Simulation summary

When KGeSb (space group P3m1) is calculated with HSE, the calculated E_gap is 0.5 eV.
We ran HSE on NiCa (space group P63/mmc) and found that its calculated E_gap is 0.0 eV.
When PdTeSe (space group P3m1) is calculated with HSE, the calculated E_gap is 0.0 eV.
When Sc3RbCu2O6 (space group C2/m) is calculated with HSE, the calculated E_gap is 3.8 eV.
When BaSe3 (space group Pc) is calculated with rev-vdW-DF2, the calculated E_gap is 0.5 eV. When BaSe3 (P-421m) is measured, the band gap is 1.6 eV (powder, optical absorption edge).
When zinc-blende MgSe is calculated with HSE, the calculated E_gap is 3.7 eV. As measured, it has a band gap of 4.0 eV (zincblende).
When B2PAs (space group P-4m2) (-2.4% uniaxial strain along [100]) is calculated with DSH, the calculated E_gap is 1.5 eV.
When Al3Pt2 (space group I4/mmm) (keeping the Co2Al3 lattice) is calculated with HSE, the calculated E_gap is 0.0 eV.
We ran revM11 on AlBNAs (space group R3m) (-3% biaxial strain in the (11-20) plane) and found that its calculated E_gap is 5.3 eV.
We ran r2SCANh on In2MgSeSTe2 (space group P1) and found that its calculated E_gap is 2.1 eV.
When Lu2S2Te (space group Immm) (keeping the Sc2S2Te lattice) is calculated with HSE, the calculated E_gap is 1.8 eV.
We ran r2SCAN+SOC on PbSn2Si5 (space group P-42m) (-1.5% [001] uniaxial strain) (remark: doubtful: the gap is so narrow that the bands may be crossed or inverted) and found that its calculated E_gap is 0.1 eV.
When ilmenite-type ZnGeO3 (space group R-3) (-1.2% biaxial strain in the (0001) plane) is calculated with DFT-LDA, the calculated E_gap is 2.5 eV.
We ran GW (G₀W₀@r2SCAN) on NiAs-type MgTe (+1.5% equibiaxial strain in (0001), other strain components zero) and found that its calculated E_gap is 1.8 eV. As measured, unstrained MgTe (F-43m) has a band gap of 3.6 eV.
When Mg4SeO3 (space group Pm-3m) is calculated with DD-r2SCANH, the calculated E_gap is 5.8 eV.
We ran HSE on CaLu2SbN (space group P4/mmm) (on the lattice of CaLa2SbN) and found that its calculated E_gap is 0.0 eV.